Simulation summary

PBEsol+D3(BJ) predicts that zincblende AlN (remark: doubtful: it includes the strain energy of another functional's geometry) has an energy relative to the wurtzite structure of 22.61 meV/atom.
r²SCAN predicts that rutile F2Zn (P4_2/mnm) (under uniaxial strain of +3% in the [001] direction, other dimensions fixed) has a mean electron mass of 0.44 m_e.
GGA-PBE predicts that Hf2N2O (Imm2) has a hole mass (harmonic mean over directions) of 1.875 m_e, a shear modulus (Hill average) of 22.30 GPa, a Young's modulus (Hill average) of 60.67 GPa, a Poisson's ratio (Hill average) of 0.360 and a longitudinal speed of sound in a polycrystal of 3.960 km/s.
r2SCAN+rVV10 predicts that rhombohedral OSc2SeTe (R3m) has a density of states within about 0.2 eV of the Fermi level of 0.105 states/eV per atom.
MACE-MPA-0 (machine-learned potential) gives tetragonal BiNaO6Ru2 (P4mm) a lowest optical phonon at the zone centre (negative if imaginary) of -45.50 cm⁻¹.
HSE gives trigonal GaN6Sc2Y3 (P3m1) a calculated band gap of 1.23 eV.
HSE predicts that cubic O6Pb2SnTi (Fm-3m) has a calculated band gap of 3.70 eV.
GGA-PBEsol predicts that trigonal AlBGa2N4 (P3m1) (at a pressure of 2 GPa) has a lattice constant a of 3.010 Å, a lattice constant c of 9.885 Å, a density of 4.994 g/cm³, a mean distance to the nearest neighbour of 1.774 Å, a shortest distance from Al to its first shell of neighbours of 1.860 Å and a longest distance from Al to its first shell of neighbours of 1.861 Å.
GGA-PBE gives hexagonal Al3Sb3Zr10 (P-62m) (+1.2% (0001) biaxial strain) a density of states within about 0.4 eV of the Fermi level of 0.654 states/eV per atom, an energy relative to the unstrained cell of 5.187 meV/atom and a mean in-plane stress, positive in tension of 3.087 GPa.
GGA-PBE gives HfNb4C2N3 (R-3m) an energy of formation of -0.94 eV/atom.
GGA-PBE predicts that orthorhombic Cl4CoLi2 (Cmmm) (under uniaxial strain of +1.6% in the [100] direction, other dimensions fixed) has a net moment of 0.43 μB/atom. When unstrained Cl4CoLi2 (Cmmm) is measured, the saturation moment per atom is 0.34 μB (powder, in a saturating field, 2.5 K, SQUID magnetisation at 70 kOe).
DFT-LDA predicts that SnSiO4 (F-43m) has a volume of 21.5 Å³/atom.
GGA-PBE predicts that a sheet of ZnCdP2S6 (-2% biaxial strain in its plane) has an ionization energy of 6.09 eV.
rev-vdW-DF2 gives MoVSe4 (P-6m2) a volume of 20.3 Å³/atom.
PET-MAD-S 1.6 (machine-learned potential) gives Li4AgF5 (I4/mmm) a volume of 10.6 Å³/atom.
DFT-LDA gives orthorhombic Al2AsInSb2 (Imm2) a calculated band gap of 0.58 eV.
GGA-PBE gives trigonal AuCoCu2Sn4 (P3m1) ([11-20] axis strained uniaxially by -3%) a volume of 19.5 Å³/atom.
PET-OMAD-S (machine-learned potential) gives orthorhombic Ag12AuIn3 (Pmmm) a lowest optical phonon at the zone centre (negative if imaginary) of 34.37 cm⁻¹.
GGA-PBE gives orthorhombic GeMnO4 (Cmmm) a net moment of 0.00 μB/atom.
GGA-PBEsol predicts that NbMoAs4 (Cm) (-1.2% uniaxial strain along [010]) has a volume of 17.4 Å³/atom.
MACE-MPA-0 (machine-learned potential) gives Ba3HfZr2O9 (Cmmm) (remark: without LO-TO splitting) a top optical phonon of 739 cm-1.
TPSS predicts that monoclinic HgMnSSe (Cm) has a net moment of 0.00 μB/atom.
optB88-vdW gives PbTiO3 (Amm2) (-3% biaxial strain in the (100) plane, other dimensions held) a calculated band gap of 1.96 eV.
Tersoff (force field) gives wurtzite AsGa an elastic constant C44 of 38.26 GPa.
GGA-PBE gives Ta2C (Pbcn) (on the lattice of Mo2C) a density of states within about 0.4 eV of the Fermi level of 0.330 states/eV per atom.
GGA-PBE predicts that hexagonal ordered Ge1.5Si1.5N4 (P-6) (+2% (0001) biaxial strain, out-of-plane dimension fixed) has a calculated smallest direct gap of 2.443 eV.
GGA-PBE predicts that gamma-N4Si3 (Fd-3m) has a volume of 8.4 Å³/atom. When N4Si3 (P63/m) is measured, the volume is 10.39 Å³/atom (200 K, diffraction).
GGA-PBE predicts that Zn2SiO4 (I-42d) (-3% biaxial strain in the (001) plane, other dimensions held) has a calculated band gap of 2.94 eV. When unstrained Zn2SiO4 (willemite, R-3) is measured, the band gap is 5.4 eV.
r2SCAN+D3(BJ) gives hcp Tl an elastic constant C13 of 29.63 GPa, an elastic constant C33 of 63.13 GPa, an elastic constant C44 of 8.72 GPa and a Poisson's ratio (Hill average) of 0.433. When Tl (P63/mmc) is measured, the C13 is 29 GPa (single crystal, 300 K, ultrasonic pulse-echo), the C33 is 52.8 GPa (single crystal, 300 K), the C44 is 7.2 GPa (hexagonal, single crystal, 298 K) and the Poisson's ratio is 0.45 (α-Tl, hcp).
AM05 predicts that δ′-Ti2N (I41/amd) (-0.75% biaxial strain in the (001) plane) has a volume of 12.2 Å³/atom. As measured, unstrained Ti2N (I41/amd) has a volume of 12.58 Å³/atom (diffraction).
GGA-PBEsol predicts that orthorhombic LiMg14Ti (Amm2) has a net moment of 0.04 μB/atom.
r2SCAN+D3(BJ) gives monoclinic ordered SnS1.5Se0.5 (Cm) (-0.75% (100) biaxial strain) a volume of 23.7 Å³/atom.